Compound  Symmetry  Case  Method  Result  expt.
RbLaS2  R-3m, rhombohedral  under biaxial strain of +1.2% in the (10-10) plane  r²SCAN  lattice constant c 23.24 Å; ρ 3.814 g/cc; avg. NN distance rNN 3.043 Å; shortest La–X distance (X in the first shell) 2.919 Å; first-shell La bond distance (max.) 2.936 Å; strain component in the direction normal to (10-10) -0.757 %  unstrained RbLaS2 (R-3m): c = 22.93 Å (X-ray diffraction)
TaVS5  I4mm, tetragonal  P = 4 GPa  PBEsol  atomic volume 28.7 Å³/atom  -
RbGaCuN2  P-4m2, tetragonal  uniaxial [001] strain of +3%  LDA  DOS within ~0.2 eV of EF 0.799 states/eV per atom; energy difference ΔE with respect to the unstrained lattice 3.296 meV atom⁻¹  -
Sc2In  P63/mmc, hexagonal  under biaxial strain of -2.4% in the (10-10) plane  PBEsol  DOS within ~0.2 eV of EF 1.341 states/eV per atom; energy difference ΔE with respect to the unstrained lattice 11.21 meV atom⁻¹; average of the two in-plane principal stresses (tension taken as positive) -3.477 GPa  -
HfPtTe4  P2/m, monoclinic  P = 2 GPa  rVV10  DOS within ~0.2 eV of EF 0.408 states/eV per atom  -
CdZn5S5Se  P3m1, trigonal  under biaxial strain of +0.8% in the (10-10) plane  Stillinger-Weber (force field)  energy difference ΔE with respect to the unstrained lattice 1.125 meV atom⁻¹; average of the two in-plane principal stresses (tension taken as positive) 1.040 GPa  -
GaAl4As5  Cm, monoclinic  uniaxial [001] strain of -2%  PET-MAD-S 1.6+D3(BJ) (machine-learned potential)  atomic volume 22.3 Å³/atom  -
LiCdPdSn  F-43m, cubic  -  PBEsol  elastic modulus C44 56.46 GPa; isotropic Poisson ratio (VRH) 0.348  -